First-principles data

Crystal, Symmetry, Functional, Mean atomic volume [Å3/atom], experiment
rhombohedral Nb2CoAl3, "R-3m, #166", HSE06, 15, -
cubic BaTaO3, "Pm-3m, #221", PET-MAD-S 1.6 (machine-learned potential), 14, -
tetragonal Hf6Ga2Si, "P4/mmm, #123", PBEsol, 21, -
hexagonal MgMoN2, "P63mc, #186", vdW-DF3-opt1, 11, "MgMoN2 (P63/mmc): volume 9.68 Å³/atom (298 K, diffraction)"